Calculated properties

| Compound | Space group | Case | observed | Functional | Remark | top zone-centre optical mode [1/cm] |
|---|---|---|---|---|---|---|
| Ru2Ir5Co5 | P3m1 | - | - | PET-OMat-S (machine-learned potential) | without LO-TO splitting | 270 |
| wurtzite GaP | P63mc | +1.5% biaxial strain in the (11-20) plane | unstrained GaP (zinc blende, F-43m): highest zone-centre phonon 367 cm⁻¹ (Raman spectroscopy) | GFN1-xTB (tight binding) | without LO-TO splitting | 299 |
| VTiSi | F-43m | - | - | SevenNet-l3i5 (machine-learned potential) | without LO-TO splitting | 289 |
| V2AsPO8 | I-4 | - | - | MACE-MPA-0 (machine-learned potential) | without LO-TO splitting | 1070 |
| rutile MgF2 | P4_2/mnm | -2.4% isotropic strain within the (001) plane | unstrained MgF2 (rutile, P42/mnm): highest zone-centre phonon 511.2 cm⁻¹ (single crystal, 300 K, Raman spectroscopy) | PET-OMAD-S+D3(BJ) (machine-learned potential) | without LO-TO splitting | 547 |
| zinc-blende HgSe | F-43m | - | highest zone-centre phonon 132 cm⁻¹ (far-infrared reflectivity) | vdW-DF-cx | without LO-TO splitting | 124 |
| In3PAs2 | Imm2 | - | - | PET-OMAD-S (machine-learned potential) | without LO-TO splitting | 309 |
| PtAuCu2Zn4 | Pmmm | - | - | SevenNet-l3i5 (machine-learned potential) | without LO-TO splitting | 197 |
| In8N7As | Fmm2 | - | - | PET-OMat-S (machine-learned potential) | without LO-TO splitting | 516 |
| cubic Ba2BiTaO6 | Fm-3m | under uniaxial strain of -0.75% in the [001] direction | - | PET-MAD-S 1.6+D3(BJ) (machine-learned potential) | without LO-TO splitting | 796 |
| InGa3As2Sb2 | P3m1 | biaxially strained by +2.4% in the (0001) plane, cell otherwise fixed | - | PBE | without LO-TO splitting | 225 |
| rock-salt ZrN | Fm-3m | - | - | PBE | without LO-TO splitting | 477 |